Simulation summary

Heusler HfPd2Sn [Fm-3m] | WC | calculated E_gap: 0.0 eV
Zn2SO [Pmc21] | LDA (remark: doubtful: it includes the strain energy of another functional's geometry) | enthalpy of mixing ΔH_mix from the P63mc end members ZnO and ZnS: 65.39 meV per atom
InGa3P2Sb2 [P-4m2], -2% biaxial strain in the (001) plane | LDA (remark: doubtful: the gap is so narrow that the bands may be crossed or inverted) | calculated minimum direct energy gap: 0.136 eV
AsNbPTa [No. 25], -2% biaxial strain in the (001) plane | r²SCAN (remark: without LO-TO splitting) | maximum zone-center phonon frequency (no LO-TO splitting): 394 cm^-1
cuprous cyanide [No. 160] | HSE06+D3 | mass density: 2.688 g cm⁻³ | avg. NN distance r_NN: 1.384 Å | a-axis lattice constant: 6.304 Å | unit-cell parameter c: 4.823 Å | mean bond length between the Cu site and its 2 nearest neighbours: 1.831 Å; vs experimental value: a = 5.912, c = 4.849 Å (powder, 10 K, neutron diffraction); CuCN (monoclinic): density 2.92 g/cm³
CdCl₃ISr [No. 160] | r²SCAN | mass density: 3.748 g cm⁻³ | avg. NN distance r_NN: 2.854 Å | a-axis lattice constant: 4.226 Å | unit-cell parameter c: 37.24 Å | mean bond length between the Cd site and its 7 nearest neighbours: 2.945 Å
Al₂LaPt₃ [No. 191] | PET-OMAD-S (machine-learned potential) (remark: without LO-TO splitting) | maximum zone-center phonon frequency (no LO-TO splitting): 366 cm^-1
AuCuF₆ [No. 148] | r2SCAN+SOC | formation energy: -1.4 eV/atom
BrClH₂K₄ [No. 10], -1.5% biaxial strain in the (001) plane | r²SCAN | lowest zone-centre optic mode frequency (negative when imaginary): 58.01 cm^-1
CuNb [No. 10] | r²SCAN | density of electronic states g(E) within roughly 0.4 eV on either side of the Fermi level: 0.803 states/eV per atom | highest zone-center phonon frequency of the computed cell: 278.9 cm^-1
Si₆Ti₂V [No. 21] | PBEsol+DMFT | calculated E_gap: 0.0 eV
Au₅Mo [No. 65] | r²SCAN (remark: not the ground state; without LO-TO splitting) | maximum zone-center phonon frequency (no LO-TO splitting): 165 cm^-1
Co₄FeNi₃ [No. 229] | r²SCAN | lowest zone-centre optic mode frequency (negative when imaginary): 92.67 cm^-1
Fe₂Mn₂Ni [No. 107], +0.5% uniaxial strain along [001] | HSE | total magnetic moment per atom: 3.1 μ_B/atom
Al₃PtTi₂ [No. 156] | r2SCAN-L | formation energy: -0.3 eV/atom
ZrAgGa2 [P4/mmm] | r²SCAN | density of electronic states g(E) within roughly 0.2 eV on either side of the Fermi level: 0.327 states/eV per atom | average band velocity magnitude at E_F: 6.777 10⁵ m/s | directionally averaged bare plasma frequency: 5.131 eV | intraband plasma frequency ω_p (E ∥ ab): 4.688 eV | Drude plasma frequency for light polarized along c: 5.919 eV | orientationally averaged ρλ figure of merit: 14.70 10⁻¹⁶ Ω m²
Pd4AuSn [C2/m], +0.75% uniaxial strain along [001] | r2SCAN+SOC | volume: 16 A^3/atom
CrF₆Y [No. 148], -4.5% biaxial strain in the (0001) plane | WC | highest spin moment of any atom: 2.691 μ_B
MAX-phase CGaMo₂, +1% uniaxial strain along [1-100] | HSE | calculated E_gap: 0.0 eV; vs experimental value: unstrained CGaMo2 (MAX phase, P63/mmc): band gap 0 eV (a metal, no gap)
Ir₂Mo₅Nb [No. 115] | GGA-PBEsol | density of electronic states g(E) within roughly 0.2 eV on either side of the Fermi level: 1.134 states/eV per atom | VRH shear modulus G: 117.7 GPa | E_VRH: 311.3 GPa | c11: 532.3 GPa | c12: 177.8 GPa | c13: 175.0 GPa
CN₂Nb₄Si [No. 25] | PET-OMat-S (machine-learned potential) | lowest zone-centre optic mode frequency (negative when imaginary): 110.4 cm^-1
In4SbPBi2 [I-4], +3% biaxial strain in the (001) plane | BLYP | volume: 39 A^3/atom
AgAuTeY₂ [No. 187] | HISS | calculated E_gap: 0.0 eV
As₄O₃Rh₄S [No. 8] | MACE-MPA-0 (machine-learned potential) | B_0: 96 GPa